We ran GGA-PBE on K3Na(SO4)2 [P-3m1] and found that its net moment is 0.00 μB/atom. When NiRuO2(OH)2 [Fdd2] is calculated with r2SCAN+U, the density is 5.69 g/cm³ and the energy above competing phases is 9 meV/atom. We ran HSE on BaI2 [Fm-3m, cubic] and found that its calculated least direct gap is 4.48 eV. We ran r²SCAN on AcCaF5 [P4/mmm, tetragonal] and found that its energy of formation is -4.39 eV/atom. We ran r2SCAN+D4 on Si5Te8I2Br2 [P1, triclinic] and found that its energy of formation is -0.23 eV/atom. As measured, VPO4 (Cmcm) has a volume of 10.65 Å³/atom (diffraction). We ran r²SCAN on CrVO4-type VPO4 and found that its volume is 10.7 Å³/atom. When Rh4LuNaB4 [F222, orthorhombic] is calculated with r²SCAN, the volume is 13.9 Å³/atom. We ran r²SCAN on Rh5FeMnZr [P4/mmm, tetragonal] and found that its energy of formation is -0.47 eV/atom. When Ru7Lu4Ge6 [Im-3m, cubic] is calculated with r²SCAN, the density is 10.95 g/cm³, the energy above competing phases is 3 meV/atom, the cohesive energy is 5.63 eV/atom and the states at Fermi level is 0.67 per eV per atom. When KAuH2 [I4/mcm] is calculated with HSE, the calculated least direct gap is 2.72 eV. When Co3Ni [Pmmn] is calculated with r²SCAN, the density is 9.22 g/cm³, the energy above competing phases is 6 meV/atom, the cohesive energy is 4.72 eV/atom and the states at Fermi level is 0.54 per eV per atom. When W2Tb3B10 [P6/mmm, hexagonal] is calculated with GGA-PBE, the bulk modulus is 219 GPa. When Bi4Ni3Zr3 [I-43d, cubic] is calculated with r²SCAN, the energy of formation is -0.38 eV/atom. When Hf2CaSrO6 [R3, rhombohedral] is calculated with r²SCAN, the energy of formation is -3.59 eV/atom. When Cu5O8 [I-4m2, tetragonal] is calculated with r²SCAN, the volume is 10.5 Å³/atom. We ran r²SCAN on full-Heusler Rh2LiSi and found that its net moment is 0.00 μB/atom. When SrAc2P2 [P4/nmm] is calculated with r²SCAN, the volume is 36.7 Å³/atom. When NbMnI6 [P312, trigonal] (element: Nb) is calculated with r2SCAN+U+V, the mean U by linear response in r2SCAN is 2.50 eV and the mean V to the ligands by linear response in r2SCAN is -0.40 eV. We ran r2SCAN+U on Cr2FeO6 [P42/mnm, tetragonal] and found that its density is 4.85 g/cm³ and its states at Fermi level is 0.39 per eV per atom. We ran GGA-PBE on V2TiB [Cmcm, orthorhombic] and found that its net moment is 0.00 μB/atom. We ran r2SCAN+rVV10 on SnHgTeO6 [P42nm, tetragonal] and found that its volume is 12.6 Å³/atom. When InNiLu2 [Fm-3m, cubic] is calculated with r²SCAN, the volume is 21.4 Å³/atom. When InMg4SbTe4 [R3m, rhombohedral] is calculated with r²SCAN, the net moment is 0.00 μB/atom. When CuAcOS [P4/nmm] is calculated with r²SCAN, the density is 7.74 g/cm³, the energy above competing phases is -20 meV/atom and the cohesive energy is 5.54 eV/atom.